VGaC2 (space group P3m1), +3.6% biaxial strain in the (0001) plane by PET-MAD-S 1.6 (machine-learned potential) => volume 12.4 Å³ per atom
B2 AlPt, +0.75% biaxial strain in the (001) plane by GGA-PBE => volume 14.8 Å³ per atom
spinel CdCr2Se4 (space group Fd-3m) by GGA-PBEsol => volume 21.7 Å³ per atom [measured: volume 22.12 Å³/atom (diffraction)]
GeSi7 (space group P-4m2) by GFN1-xTB (tight binding) => volume 22.2 Å³ per atom
ZnNiTe2 (space group R3m) by GGA-PBEsol => volume 24.8 Å³ per atom
Sc2AlBiO6 (space group R3), -1% biaxial strain in the (0001) plane by GGA-PBEsol => volume 11.4 Å³ per atom
ZnCdMg2O4 (space group P4/mmm), at 6 GPa by GGA-PBE => volume 10.8 Å³ per atom
GaIn2Sb3 (space group Imm2), +1.6% uniaxial strain along [010] by PET-MAD-S 1.6 (machine-learned potential) => volume 33.1 Å³ per atom
bismuth telluride (space group R-3m) by PBE+D3 => volume 35.1 Å³ per atom [measured: volume 33.87 Å³/atom (diffraction)]
Zr2InScN4 (space group Cmmm) by GGA-PBEsol => volume 11.9 Å³ per atom
C3Si (space group P-4m2), -1% biaxial strain in the (001) plane by Tersoff (force field) => volume 8.7 Å³ per atom
CuKH2O2 (space group Amm2), at 6 GPa by PET-OMat-S (machine-learned potential) => volume 10.6 Å³ per atom
alpha-cristobalite SiO2 (space group P41212) by SCAN => volume 14.4 Å³ per atom [measured: volume 14.27 Å³/atom (296 K, diffraction)]
aluminum fluoride (space group Pm-3m), -1% biaxial strain in the (001) plane by WC => volume 11.7 Å³ per atom [measured: unstrained AlF3 (R-3c): volume 10.90 Å³/atom (diffraction)]
cubic tetranickel nitride by r2SCAN meta-GGA => volume 10.1 Å³ per atom
Si3Ge5 (space group P3m1) by GGA-PBEsol => volume 21.6 Å³ per atom
AlGa2BP4 (space group Pm) by GGA-PBE => volume 18.3 Å³ per atom
Zr3Sr2BaO9 (space group P-3m1) by GGA-PBEsol => volume 14.3 Å³ per atom
fcc copper by DFT-LDA => volume 10.9 Å³ per atom [measured: volume 11.50 Å³/atom (diffraction)]
CdMgF4 (space group Cmmm) by GGA-PBEsol => volume 13.1 Å³ per atom
InGaTe2 (space group I222), +1% uniaxial strain along [100] by PET-OMat-S (machine-learned potential) => volume 31.4 Å³ per atom
PtNiGeSi (space group P4mm) by PET-OMat-S (machine-learned potential) => volume 14.1 Å³ per atom
GaIn3 (space group Fm-3m) by GGA-PBE => volume 26.3 Å³ per atom
Cd3Ni3Se4 (space group Pm) by PET-OMat-S (machine-learned potential) => volume 21.9 Å³ per atom